DFT results

When bulk CeO2 (cubic fluorite, Fm-3m) is measured, the smallest direct gap is 3.27 eV (powder, UV-vis absorption). With DFT-HSE06, we obtain for cubic ceria(111) surface (15.6 Å film) a calculated direct band gap of 3.670 eV.

With HISS, we obtain for the (101) surface of BaMg2Bi2 [I4/mmm] (17.6 Å film) a calculated direct band gap of 1.245 eV.

With PBEsol+D3, we obtain for CaMg2S3 [P-3m1, No. 164] a calculated direct band gap of 3.353 eV.

Calculations on a two-dimensional crystal of ordered MoS1.5Te0.5 [P2/m, No. 10] (3 layers) with N12-SX yield a calculated direct band gap of 1.846 eV.

Calculations on the (001) surface of perovskite LuGaO3 [Pnma] (10.3 Å film) with HSE12s+SOC yield a calculated direct band gap of 4.526 eV.

With DFT-r2SCAN, we obtain for Hf2FePtSb2(110) surface [I-42d, No. 122] (4.4 Å film) a calculated direct band gap of 0.203 eV.

With GW (G0W0 from PBEsol), we obtain for Ba2AuSb [Fm-3m] a calculated direct band gap of 1.328 eV.

Calculations on CdHg2SeTe2(100) surface [Imm2, No. 44] (6.8 Å film) with DFT-HSE06 yield a calculated direct band gap of 1.389 eV.